DFT results

r2SCAN+SOC predicts that a neutral V_C center (next to 6 Ti) in Ti5TaAl2C4 in P-3m1 (48-atom cell, μi = μi(pure element)) has a defect formation enthalpy ΔHf of 2.71 eV.

LAK predicts that a neutral V_Ag center in Mg4Ag3 in R-3 (supercell of 28 atoms) (remark: doubtful) has a mean density of states in a window of roughly ±0.4 eV centred on EF of 0.310 states/eV per atom.

DFT-PBEsol predicts that a (100)-oriented Co2Pt2Ni3 surface in C2/m (4.0-Å-thick slab) has a computed band gap of 0.00 eV.

SOGGA gives a neutral C_i center in Fe13Si3 in Pm-3m (in the iron-rich limit, using a cell of 32 atoms) (remark: doubtful: it includes the strain energy of another functional's geometry) a defect formation enthalpy ΔHf of 0.95 eV.

DFT-PBEsol predicts that a (10-11)-oriented HfCo6Si6 surface in P6/mmm (3.7-Å-thick slab) has a work function φ of 4.80 eV.

DFT-PBEsol gives a Zn_Ni center in ZrNi2Si2 in I4/mmm (1/10 substitution) a mean density of states in a window of roughly ±0.4 eV centred on EF of 0.508 states/eV per atom.

hybrid DFT (HSE06) predicts that the (001) surface of Na2AgCl3 in I4/mmm (8.3 Å film) has an E_vac − E_CBM of 2.28 eV.

DFT-PBEsol gives a (110)-oriented ScTiO surface in P4/nmm (6.6-Å-thick slab) a surface formation energy of 1.52 J/m2.

PET-MAD-S 1.6 (machine-learned potential) predicts that Ba2H2BrCl3 in Pm has a GH of 6.40 GPa, an E_VRH of 17.99 GPa, a max. Γ phonon freq. (computed cell) of 4434 cm-1, a ΔH_mix relative to BaHBr2 (P2/m) and BaHCl2 (P2/m) of 7.406 meV atom⁻¹, a Hill-averaged Poisson ratio of 0.404 and a longitudinal wave speed cL in a polycrystal of 3.281 km/s.

hybrid DFT (HSE06) gives Si substituting for Al in LaAlGe in P63/mmc (1 in 12) a mean density of states in a window of roughly ±0.4 eV centred on EF of 0.340 states/eV per atom.

MACE-MPA-0 (machine-learned potential) predicts that the (11-20) surface of BaPtZn in P-6m2 (17.5 Å film) has a surface formation energy of 0.63 J/m2.

hybrid DFT (HSE06) predicts that a (100)-oriented TaRuRhGa surface in I-4m2 (10.3-Å-thick slab) (remark: doubtful: it includes the strain energy of another functional's geometry) has a surface formation energy of 2.72 J/m2.

DFT-PBEsol predicts that the (100) surface of BaRuIrGe2 in I-4m2 (12.8 Å film) has a mean density of states in a window of roughly ±0.2 eV centred on EF of 0.574 states/eV per atom.

hybrid DFT (HSE06) gives a neutral V_Sn center (8-fold site) in HfSn2SiO8 in I-4m2 (supercell of 48 atoms) (remark: doubtful) a computed widest DOS gap near the Fermi level EF of 2.160 eV.

MACE-MPA-0 (machine-learned potential) gives ZrSnO4 in I41md a mean atomic volume of 13.1 Å³ per atom.

HSE06+D3(BJ) predicts that P substituting for Se (site 3 of 4) in Hf3VS4Se4 in Pm (25% P) has a net μ_spin per cell of 0.003 Bohr magnetons and a highest spin magnetic moment among all atomic sites of 0.195 Bohr magnetons.

AM05 gives PtIn5 in Fmmm a mean density of states in a window of roughly ±0.4 eV centred on EF of 0.250 states/eV per atom.

DFT (r2SCAN) gives a Zn_Hg center (site 2 of 4) in Hg4BiS2Cl5 in P21 (1/8 substitution) a computed widest DOS gap near the Fermi level EF of 2.845 eV and a computed gap between the highest occupied and lowest unoccupied levels of 2.845 eV. Measurements on undoped Hg4BiS2Cl5 (P21) find a band gap of 2.52 eV (powder, diffuse reflectance).

HSEsol gives the (10-10) surface of Ni2AuIn in P6mm (5.8 Å film) a work function φ of 4.39 eV.

BEEF-vdW gives a (001) slab of HfNb2Ge (ca. 8 Å thick, in the ordered crystal's own setting) a mean density of states in a window of roughly ±0.2 eV centred on EF of 0.936 states/eV per atom.

hybrid DFT (HSE06) predicts that HfZr2TiS4O4 in C2 (remark: doubtful: two programs disagree under PBEsol) has a unit-cell parameter c of 5.220 Å.

DFT-PBEsol predicts that a (010) slab of WIrCo2 (approximately 9 Å in thickness, {10-10}-oriented in the parent hexagonal frame, nickel in place of the outermost iridium) has an avg. NN distance rNN of 2.438 Å, a thickness between the outermost atoms of 7.025 Å and a nearest-neighbour distance from a substitution site to the rest of the slab of 2.404 Å.

r2SCAN+SOC predicts that a (100)-oriented Y4AsTe3 surface in I4/mmm (12.0-Å-thick slab) has a mean density of states in a window of roughly ±0.2 eV centred on EF of 0.510 states/eV per atom.

hybrid DFT (HSE06) gives a (100)-oriented CsCuBr3 surface in I4/mmm (7.3-Å-thick slab) a computed lowest direct band-gap energy E_dir of 1.054 eV.

DFT (LDA) predicts that a neutral Ni_Se center in a sheet of Ni5SiSe2 (supercell of 32 atoms) has a highest spin magnetic moment among all atomic sites of 0.000 Bohr magnetons.

PET-OMat-S (machine-learned potential) gives Nb2V3Fe in P63/mmc a heat of formation of -0.14 eV per atom.

hybrid DFT (HSE06) gives a Fe_Ge center (6-fold site) in orthorhombic CaGe2O5 (1/8 substitution) (remark: doubtful: the run may have ended in a false, metastable or unconverged electronic or spin state) a net μ_spin per cell of 2 Bohr magnetons and a highest spin magnetic moment among all atomic sites of 1.999 Bohr magnetons.

r2SCAN+D3(BJ)-ATM gives a (11-20)-oriented MgCu2Se2 surface in R-3m (15.7-Å-thick slab) an ionisation energy of 4.97 eV.

DFT (LDA) gives VRh3 in Pm-3m a computed band gap of 0.00 eV.

DFT (r2SCAN) predicts that a Fe_Co center in CoNi3B2 in Fmm2 (16.7% Fe substitution) has an a of 4.180 Å, a unit-cell edge length b of 7.051 Å, a unit-cell parameter c of 6.983 Å, an average of the 15 shortest interatomic distances from the doping site of 2.460 Å and a ΔV/V (per-atom volumes) of 0.388 %.

hybrid DFT (HSE06) gives a neutral V_Yb center in YbRu2Ge2 in I4/mmm (25-atom cell, μi = μi(pure element)) (remark: doubtful: it includes the strain energy of another functional's geometry) a defect formation enthalpy ΔHf of 4.06 eV.

HSE12s predicts that the (010) surface of SrTaF7 in P21/m (7.2 Å film) (remark: doubtful: it includes the strain energy of another functional's geometry) has a surface formation energy of 0.23 J/m2.